We ran PET-OMat-S (machine-learned potential) on K2Hg3Pb2S8 [C2, No. 5] (remark: without LO-TO splitting) and found that its top optical phonon is 330 cm⁻¹.
We ran DFT-LDA on InBi [Immm, No. 71] and found that its density of states within about 0.2 eV of the Fermi level is 0.421 states/eV per atom and its mean Fermi velocity is 11.83 10⁵ m/s.
We ran PBE+U on Gd11Pd4Zn9 [Cmmm, No. 65] and found that its lattice constant a is 14.10 Å, its lattice constant b is 21.16 Å and its lattice constant c is 3.705 Å.
We ran LDA+U on CrBO3 [R-3c] and found that its net moment is 0.60 μB per atom.
We ran r²SCAN+rVV10 on AlBP2 [P-6m2, No. 187] and found that its volume is 21.0 Å³ per atom.
We ran DFT (PBE) on Nb3P [I-42m, No. 121] and found that its density of states within about 0.4 eV of the Fermi level is 0.835 states/eV per atom.
When PbCdTe2 [C2/m, No. 12] ((001) in-plane biaxial strain of -1.5%, no out-of-plane cell relaxation) is calculated with DFT (PBE), the mean distance to the nearest neighbour is 3.080 Å, the shortest distance from Cd to its first shell of neighbours is 3.024 Å and the longest distance from Cd to its first shell of neighbours is 3.131 Å.
We ran PET-OMat-S (machine-learned potential) on Sr3Ti2HfO9 [P4/mmm] (+0.75% biaxial strain in the (001) plane) and found that its volume is 13.1 Å³ per atom.
When GaS [P63mc, No. 186] is calculated with PBE+D3(BJ), the lowest optical phonon at the zone centre (negative if imaginary) is 15.51 cm⁻¹, the mean electronic relative permittivity is 6.537 and the long-wavelength refractive index (mean over directions) is 2.557. When GaS (P63/mmc) is measured, the refractive index is 2.715 (at 633 nm). When GaS (hexagonal, P63/mmc) is measured, the electronic permittivity is 5.3 (along c).
When ordered Hf0.25Ti0.25Zr0.5O2 [I-42m, No. 121] (ε_[001] = -1.5%, uniaxial) is calculated with PET-OMat-S (machine-learned potential), the volume is 11.1 Å³ per atom.
When GaB7N8 [Imm2, No. 44] (P = 1.5 GPa) is calculated with GFN1-xTB (tight binding), the volume is 9.6 Å³ per atom.
We ran PET-OMAD-S (machine-learned potential) on SbGaPAs [R3m, No. 160] and found that its energy of formation is 0.05 eV per atom.
We ran DFT (PBEsol) on Ta2O5 [Pmm2, No. 25] (ε_[010] = +3%, uniaxial) and found that its volume is 12.6 Å³ per atom. In experiments on unstrained Ta2O5 (Pmmm), the volume is 12.73 Å³/atom (diffraction).
When PtPd2 [Fmmm] is calculated with DFT (PBE), the volume is 15.4 Å³ per atom.
We ran DFT (PBE) on HfPdSi [Pnma] and found that its density is 10.66 g/cm³, its mean distance to the nearest neighbour is 2.575 Å, its lattice constant a is 6.597 Å, its lattice constant b is 3.888 Å, its lattice constant c is 7.606 Å and its mean distance from the Pd site to its 4 nearest neighbours is 2.518 Å. Experimentally, HfPdSi (Pnma) has a = 6.57, b = 3.874, c = 7.565 Å (diffraction, on the paper's own axes).
We ran DFT (PBE) on zinc blende MgS and found that its Poisson's ratio (Hill average) is 0.342, its longitudinal speed of sound in a polycrystal is 6.363 km/s, its transverse speed of sound in a polycrystal is 3.120 km/s and its elastic Debye temperature is 366.5 K.